| formula | symmetry | system | method | volume [Å³ per atom] | expt. |
|---|---|---|---|---|---|
| Ca3In2O6 | I4/mmm | - | SevenNet-0 (machine-learned potential) | 15.0 | - |
| MgZr4N5 | Immm, no. 71 | +3% biaxial strain in the (001) plane | HSE | 12.1 | - |
| rock-salt VC | Fm-3m, no. 225 | - | GGA-PBEsol | 8.8 | volume 9.14 Å³/atom (diffraction) |
| Fe2IrAl3 | P4/mmm, no. 123 | - | r²SCAN | 12.2 | - |
| TaVS5 | P-1, no. 2 | - | PET-OMAD-S (machine-learned potential) | 18.4 | - |
| Mg2MoInO6 | R3, no. 146 | - | MACE-MPA-0 (machine-learned potential) | 11.6 | - |
| Cd2Sn3ZnO6 | P4mm, no. 99 | - | rVV10 | 16.7 | - |
| ordered Ta0.5Nb0.5C | P-6m2, no. 187 | at 10 GPa | LDA | 10.5 | - |